formula & symmetry & theory & remark & result & observed \\
\hline
tetragonal Li$_2$Sc$_2$Sb$_2$O & I4/mmm, #139 & HSE06 with spin-orbit coupling & - & band gap by HSE06 with spin-orbit coupling 0.00 eV; inversion energy by HSE06 (negative if inverted) -0.25 eV; topological band gap by HSE06 0.00 eV & - \\
BaLa2CdO5 & I4/mcm & DFT-r2SCAN & - & volume 16.4 Å³/atom & - \\
tetragonal CaHI & P4/nmm, #129 & derived from a calculation of effective masses (r²SCAN on HSE06+D3's structure, without spin-orbit coupling) & - & mean hole mass within the layers in r2SCAN 1.79 mₑ & - \\
tetragonal Lu-Y-Cu compound Lu$_2$YCu & P4/mmm, #123 & DFT-r2SCAN & the magnetic order is undecided & largest atomic moment 0.23 μB; magnetisation 0.08 T; size of the spin polarisation at Fermi level 2 %; lead of parallel spins over the best other order 1 meV per magnetic atom & - \\
Mg3Co2O6 & C2/m & DFT-HSE06 & - & calculated band gap 3.91 eV & - \\
Sr2CuO3 & Immm & vdW-DF-cx & - & volume 14.3 Å³/atom & volume 14.54 Å³/atom (diffraction) \\
TaO(PO4) & P-4m2 & DFT-r2SCAN & - & energy of formation -2.78 eV/atom & - \\
hexagonal Li-Ba compound Li$_5$Ba & P6/mmm, #191 & DFT-PBEsol & - & energy of formation 0.02 eV/atom & - \\
PdBi2 & I4/mmm & r²SCAN+rVV10 & - & density 11.79 g/cm³; energy above competing phases 49 meV/atom; cohesive energy 3.35 eV/atom; states at Fermi level 0.42 per eV per atom & density 11.87 g/cm³ (β, X-ray density) \\
triclinic ScTe$_2$O$_5$Cl & P$\bar{1}$, #2 & DFT-r2SCAN & - & electronic permittivity 4.15 & - \\
hexagonal Cu-In-Ga compound Cu$_3$In$_2$Ga & P6/mmm, #191 & DFT-r2SCAN & - & energy of formation -0.05 eV/atom & - \\
tetragonal Ag$_4$VO$_4$ (silver vanadium oxide) & I$\bar{4}$, #82 & r²SCAN+rVV10 & - & energy of formation -1.09 eV/atom & - \\
tetragonal TlPb$_2$Te$_2$Br & I4/mmm, #139 & r²SCAN, of the electrons alone & - & birefringence 0.828; refractive index 3.787 & - \\
rhombohedral LiMgI$_3$ (lithium magnesium iodide) & R3, #146 & r²SCAN+rVV10 & - & volume 31.2 Å³/atom & - \\
orthorhombic Ta$_3$O$_7$F & Cmm2, #35 & r²SCAN+rVV10 & - & volume 12.0 Å³/atom & - \\
hexagonal Rh$_3$Sn$_2$Ge (rhodium tin germanide) & P$\bar{6}$2m, #189 & DFT-r2SCAN & - & volume 18.7 Å³/atom & - \\
orthorhombic Sr$_2$Cu$_2$O$_5$ (strontium copper oxide) & Pbam, #55 & DFT-r2SCAN & - & energy of formation -1.76 eV/atom & - \\
monoclinic ZnH(BF$_4$) & C2/c, #15 & HSE06+D3 & - & calculated band gap 6.55 eV & - \\
tetragonal Li-Cu-Ga compound LiCu$_2$Ga$_4$ & P4/mmm, #123 & a learned potential, at 300 K with vibrations, on a structure that the potential relaxed and DFT didn't & - & volume at 300 K with vibrations by a learned potential 15.33 Å³ per atom & - \\
monoclinic Si$_2$H$_2$BrCl & Pm, #6 & optB86b-vdW & - & density 2.24 g/cm³ & - \\
cubic RaZrS$_3$ (radium zirconium sulfide) & Pm$\bar{3}$m, #221 & r²SCAN+rVV10 & - & calculated band gap 0.84 eV & - \\
trigonal Cs$_3$Tl(TeO$_3$)$_2$ & P3m1, #156 & DFT-HSE06 & - & volume 25.9 Å³/atom & - \\
rhombohedral CsNi$_2$Se$_3$ (cesium nickel selenide) & R$\bar{3}$m, #166 & r²SCAN+rVV10 & - & lowest optical vibration 50 cm⁻¹; highest vibration at Γ, with the longitudinal shift 294 cm⁻¹ & - \\
tetragonal Mg$_2$NiH$_4$ (magnesium nickel hydride) & P4$_1$2$_1$2, #92 & DFT-r2SCAN & - & electron mass in the lightest direction 0.54 mₑ; electron mass in the heaviest direction 2.75 mₑ; density-of-states mass of the electrons 1.21 mₑ; electrons' distance to the next band at their edge 0.72 eV; electrons' least distance to the next band, among the states near their edge 0.20 eV; distance from the electrons' edge to the other spin's 0.00 eV & - \\